First-principles data

[HSE06] Cr2Ni [Fd-3m] (remark: without LO-TO splitting): ω_max(Γ) = 278 1/cm
[r2SCAN+rVV10] Zn2PbO4 [Fd-3m]: mean atomic volume = 12.0 Å3/atom
[optB86b-vdW] ZnCd2Al2Te6 [P1]: calculated direct band gap = 1.345 eV
[RS-DDH] monoclinic HfO2 [P2_1/c], at 2 GPa: calculated energy band gap = 6.14 eV; vs experimental value: HfO2 (monoclinic, P21/c) at ambient pressure: band gap 5.8 eV
[rev-vdW-DF2] TiTaCo2Si2 [Amm2], -3.6% biaxial strain in the (010) plane: mean atomic volume = 13.0 Å3/atom
[r2SCAN] In3AlP3As [Amm2], -1.2% biaxial strain in the (010) plane: calculated energy band gap = 1.39 eV
[PBEsol] alpha-CaF2, -1.5% uniaxial strain along [110] (remark: without LO-TO splitting): ω_max(Γ) = 325 1/cm; vs experimental value: unstrained CaF2 (fluorite, Fm-3m): highest zone-centre phonon 323 cm⁻¹ (single crystal, 300 K, Raman spectroscopy)
[HISS] ZnMg3SeTe2S [Pm]: calculated energy band gap = 2.80 eV
[HSE06] VRu2 [Immm]: calculated energy band gap = 0.00 eV
[HSE06] IrNiSi4 [P4/mmm] (remark: without LO-TO splitting): ω_max(Γ) = 436 1/cm
[PBEsol] Ca4SSe3 [Cmmm], -3.6% biaxial strain in the (001) plane: mean atomic volume = 23.3 Å3/atom
[PET-OMat-S (machine-learned potential)] CaMg2CdO4 [Cmmm], -1.5% biaxial strain in the (001) plane: mean atomic volume = 11.9 Å3/atom
[optB88-vdW] Hf3TaRh4 [Cm] (remark: doubtful: it includes the strain energy of another functional's geometry): formation energy from the elements = -0.77 eV atom⁻¹
[PET-MAD-S 1.6 (machine-learned potential)] Pd9AlIn2 [Immm], +1.6% biaxial strain in the (001) plane: lowest q = 0 optical phonon frequency ν_opt (minus sign if imaginary) = 61.90 1/cm
[GFN1-xTB (tight binding)] GeSiC [P3m1]: lowest q = 0 optical phonon frequency ν_opt (minus sign if imaginary) = 38.61 1/cm
[LDA] Ni2In-type Mg2Sn [P6_3/mmc]: formation energy from the elements = -0.01 eV atom⁻¹; vs experimental value: Mg2Sn (fluorite structure, Fm-3m): formation enthalpy -74 kJ/mol (relative to gray tin)